DFT results

Q: What does PET-OMAD-S+D3(BJ) (machine-learned potential) give for GeSiC2 [P-6m2] (+1% uniaxial strain along [0001])?
A: The atomic volume is 14 Å3/atom.

Q: What does DFT-PBEsol give for Nb3Mo3Al2 [R32] (-1% biaxial strain in the (0001) plane)?
A: The atomic volume is 16 Å3/atom.

Q: What does PET-OMat-S (machine-learned potential) give for Pr3InN [Pm-3m] (+1.6% biaxial strain in the (001) plane, other dimensions held)?
A: The elastic strain energy is 6.900 meV per atom and the avg. in-plane stress (+ = tension) is 2.551 GPa.

Q: What does DFT-PBE give for cotunnite HfO₂ [Pnma] (+2% biaxial strain in the (010) plane)?
A: The static relative permittivity is 35.
In the lab, unstrained HfO2 (phase not stated) shows a static permittivity of 25 (bulk value).

Task: estimate the DFT-PBEsol result for K₄ZnBi₂ [C222₁].
Answer: computed direct band gap 0.501 eV

Task: estimate the TPSS result for Ti₂SnO [Cmmm].
Answer: density of states within about 0.2 eV of the Fermi energy 0.385 states/eV per atom and mean carrier speed at the Fermi energy 3.838 10⁵ m/s

Q: What does PET-MAD-S 1.6 (machine-learned potential) give for CsRbNaScF₆ [P4/nmm]?
A: The polycrystalline shear modulus in the Voigt-Reuss-Hill approximation is 23.69 GPa, the E_Hill is 59.84 GPa, the highest zone-center phonon frequency of the computed cell is 512.6 cm^-1, the relative energy vs. F4̄3m ordering is -3.948 meV per atom, the VRH Poisson's ratio is 0.263 and the v_L (polycrystal) is 4.262 km/s.

Q: What does r2SCAN+SOC give for YSi3 [Pm-3m] (at 10 GPa)?
A: The atomic volume is 16 Å3/atom.

Task: estimate the MACE-MPA-0+D3(BJ) (machine-learned potential) result for LaAgTi₂O₆ [P4/mmm] (remark: without LO-TO splitting).
Answer: maximum zone-center phonon frequency (no LO-TO splitting) 755 cm^-1

Q: What does PET-MAD-S 1.6+D3(BJ) (machine-learned potential) give for HfGeSi₂O₈ [Imm2]?
A: The atomic volume is 9 Å3/atom.

Q: What does RPBE give for antifluorite Li₂Te?
A: The atomic volume is 24 Å3/atom.
Measurements on Li2Te (Fm-3m) find a volume of 22.93 Å³/atom (diffraction).

Q: What does rSCAN give for rock-salt NbN?
A: The density of states within about 0.2 eV of the Fermi energy is 0.447 states/eV per atom.

Task: estimate the GFN1-xTB (tight binding) result for SnSi₇C₈ [R3m] (-1% uniaxial strain along [11-20]).
Answer: hole eff. mass (directional harmonic avg.) 1.372 m_0

Task: estimate the DFT-PBE result for LaNiO3 [Pm-3m].
Answer: computed E_g 0.0 eV
In experiments on LaNiO3 (phase not stated), the band gap is 0 eV (metallic, no gap).

Q: What does MS2 give for rhombohedral Ni₃S₂?
A: The density of states within about 0.2 eV of the Fermi energy is 0.406 states/eV per atom.

Q: What does DFT-r2SCAN give for NaAlSi [P4/nmm] (+1% biaxial strain in the (110) plane)?
A: The density of states within about 0.2 eV of the Fermi energy is 0.097 states/eV per atom, the elastic strain energy is 0.953 meV per atom and the avg. in-plane stress (+ = tension) is 0.721 GPa.